Computed values

1. Hf₆NiAl₂ (P-62m, no. 189): r2SCAN meta-GGA volume 19 Å³/atom
2. PbZn3S4 (P-43m): DFT (PBEsol) hole mass (harmonic mean over directions) 0.817 m_e, elastic constant C11 78.77 GPa, elastic constant C12 55.01 GPa, elastic constant C44 -1.31 GPa
3. Cd₅ZnSe₆ (P3m1, no. 156): GW (G0W0@r2SCAN) calculated smallest direct gap 1.514 eV
4. Mg2Zn3S4Se (R3m): PET-OMAD-S (machine-learned potential) energy of formation -1.0 eV/atom
5. Ba₂Sr₂AsSbI₂ (P2/m, no. 10): r2SCAN meta-GGA (remark: doubtful) hole mass (harmonic mean over directions) 0.740 m_e
6. Mg3Zn2O5 (R-3m), -1.6% biaxial strain in the (0001) plane: GAM energy relative to the unstrained cell 6.202 meV/atom, mean in-plane stress, positive in tension -5.798 GPa
7. L12 Fe3Pt (Pm-3m), +1.5% biaxial strain in the (111) plane: r2SCAN meta-GGA (remark: without LO-TO splitting) top optical phonon 288 cm-1
8. ScNaTe2 (P-3m1): PET-OMat-S (machine-learned potential) (remark: without LO-TO splitting) top optical phonon 245 cm-1
9. Hf₃TiSe₅Te₃ (P3m1, no. 156), P = 4 GPa: r2SCAN+rVV10 lattice constant a 3.697 Å, lattice constant c 24.36 Å, density 7.839 g/cm³, mean distance to the nearest neighbour 2.681 Å, shortest distance from Hf to its first shell of neighbours 2.643 Å, longest distance from Hf to its first shell of neighbours 2.821 Å
10. HfMg₅ (Cmmm, no. 65): PET-MAD-S 1.6 (machine-learned potential) (remark: without LO-TO splitting) top optical phonon 261 cm-1
11. PtAlSn (F-43m, no. 216): RPA@r2SCAN energy of mixing from PtSn2 and PtAl2 in the Fm-3m structure -29.38 meV/atom
12. cubic LaFeO₃ (Pm-3m, no. 221): HSE06 hybrid DFT volume 12 Å³/atom; vs experiment: LaFeO3 (Pnma): volume 12.14 Å³/atom (275 K, diffraction)